Simulation summary

DFT-PBEsol predicts that Zr3Nb5Si8 [Pm] has a calculated band gap of 0.00 eV.

vdW-DF predicts that In2TeSe [P3m1] has a volume of 37.5 A^3/atom.

DFT (r2SCAN) predicts that Co3CuAl4 [#123] has a volume of 11.7 A^3/atom.

optB88-vdW gives T′-La2CuO4 [I4/mmm] (+0.8% biaxial strain in the (100) plane) a D(E) averaged from about 0.2 eV below to about 0.2 eV above EF of 0.161 states/eV per atom.

DFT-PBEsol gives SrMgAl4 [#191] (on the lattice of SrMgGa4) a D(E) averaged from about 0.2 eV below to about 0.2 eV above EF of 0.406 states/eV per atom.

HSE06@PBE predicts that a sheet of BiSbS3 has an ionization potential of 6.21 eV.

HSE06+BSE gives rhombohedral BiFeO3 [R3c] a ground-state direct-exciton binding energy of 0.355 eV, a first bright exciton energy EX of 3.171 eV and a refractive index n at 589 nm with electron-hole interaction of 2.699. As measured, BiFeO3 (R3c) has a refractive index of 2.91 (at 1550 nm, 298 K, polycrystalline film, graded-index model, spectroscopic ellipsometry).

DFT (r2SCAN) predicts that NaSn2As2 [R-3m] has a calculated band gap of 0.00 eV. Experimentally, it has a band gap of 0 eV (a metal, no gap).

r²SCAN+D3(BJ) predicts that C10H8Br2Cl2N2Pt [#2] (at 4 GPa) has a min. optical phonon freq. at Γ (imag. as negative) of 53.94 cm⁻¹.

DFT (r2SCAN) gives MgGa2SnN4 [#25] an effective mass of electrons of 0.14 m_e.

SevenNet-l3i5 (machine-learned potential) gives AuCuFe2O4 [#187] a bulk modulus K of 138 GPa.

PET-OMAD-S (machine-learned potential) predicts that stannite Cu2ZnGeTe4 (+3.38% shear strain between [001] and [100]) has an elastic strain energy of 2.971 meV atom⁻¹ and a shear stress component of 1.041 GPa.

DFT-PBEsol gives CsKMoOF5 [#44] a calculated band gap of 1.06 eV.

DFT (LDA) gives SnPt2S2Se4 [#156] (+1.5% uniaxial strain along [0001]) a D(E) averaged from about 0.2 eV below to about 0.2 eV above EF of 0.110 states/eV per atom.

DFT (r2SCAN) predicts that Hg5Se2Te3 [#71] has a formation energy per atom of -0.06 eV atom⁻¹.

DFT (r2SCAN) gives orthorhombic silver aluminum oxide an onset energy of strong light absorption (abs. coeff. 10/μm) of 4.142 eV, a reflectance at 589 nm of 11.39 %, a refractive index n (λ = 589 nm) of 2.012, an imaginary refractive index (589 nm) of 0.104, a refractive index n (λ = 193 nm) of 2.086 and an imaginary refractive index (193 nm) of 0.541.

DFT-PBEsol gives CdZr3S [Cmcm] a formation energy per atom of -0.79 eV atom⁻¹.

DFT-PBEsol predicts that SbIr7 [Fm-3m] has a formation energy per atom of 0.07 eV atom⁻¹.

MACE-MPA-0 (machine-learned potential) predicts that PtNi3Ge4 [#6] (+4.5% uniaxial strain along [010], other dimensions held) has an elastic strain energy of 13.42 meV atom⁻¹ and a uniaxial stress σ (positive in tension) of 6.380 GPa.

PET-OMat-S (machine-learned potential) gives Y5Ti3N8 [#166] (+1.6% uniaxial strain along [1-100], other dimensions held) an elastic strain energy of 3.288 meV atom⁻¹ and a uniaxial stress σ (positive in tension) of 5.215 GPa.

hybrid DFT (HSE06) predicts that SrCuCrS3 [#11] (spins parallel) has a largest atomic spin magnetic moment of 3.020 μ_B.

DFT (r2SCAN) gives La4GeP2Se [#2] a density of 5.537 g/cm^3, an average nearest-neighbor distance of 3.039 Å, an a-axis length of 8.656 Å, a cell parameter along the b axis of 8.670 Å and a c lattice constant of 8.672 Å.

DFT (r2SCAN) gives AlB2-type zirconium diboride (-1% uniaxial strain along [1-100]) a volume of 10.2 A^3/atom. Measurements on unstrained ZrB2 (P6/mmm) find a volume of 10.18 Å³/atom (diffraction).

HISS predicts that Pt2ZnSi2 [#12] has a min. optical phonon freq. at Γ (imag. as negative) of 63.34 cm⁻¹.

DFT (r2SCAN) predicts that PbTiSe3 [Pm-3m] has a volume of 24.9 A^3/atom.

OFR2 gives CrZr2NbN4 [#119] (spins alternating (101) planes) a D(E) averaged from about 0.4 eV below to about 0.4 eV above EF of 0.390 states/eV per atom and a largest atomic spin magnetic moment of 2.803 μ_B.

DFT (LDA) gives Co2BiO6 [#162] (remark: doubtful: it includes the strain energy of another functional's geometry) a formation energy per atom of -1.42 eV atom⁻¹.

DFT-PBEsol predicts that Ni3AgCuGa3 [#25] (-1.5% biaxial strain in the (100) plane) has a calculated band gap of 0.00 eV.

EAM (force field) predicts that Pd2Cu5 [#15] has a Hill-averaged shear modulus GH of 30.55 GPa, a Hill-averaged Young's modulus of 85.10 GPa, a Poisson's ratio (Voigt–Reuss–Hill average) of 0.393, a longitudinal wave velocity of the polycrystalline aggregate of 4.208 km s⁻¹, a transverse sound velocity vt of the polycrystalline aggregate of 1.769 km s⁻¹ and a Debye temperature from elastic constants of 254.0 K.

GFN1-xTB (tight binding) predicts that W3TaS8 [#187] (remark: without LO-TO splitting) has a highest optical phonon frequency at Γ of 448 cm⁻¹.

DFT-PBEsol predicts that Ba2C2Cl [C2/c] has a volume of 25.5 A^3/atom.

vdW-DF-cx predicts that platinum (Pt) has a volume of 15.2 A^3/atom. As measured, it has a volume of 15.09 Å³/atom (diffraction).